Computed values

Ge2S3Se (space group Imm2) / DFT (PBE) / calculated band-gap energy: 0.00 eV
B4N3As (space group Pmm2), on the lattice of B4N3P / DFT (PBEsol) / calculated band-gap energy: 0.00 eV
ordered Hg0.5Zn0.5S0.875Se0.125 (space group #156), -1.5% uniaxial strain along [0001] / r²SCAN+D4 / calculated band-gap energy: 0.53 eV
zinc-blende LiBr / PBE0@PBE / calculated band-gap energy: 6.91 eV; vs measured: LiBr (Fm-3m): band gap 7.6 eV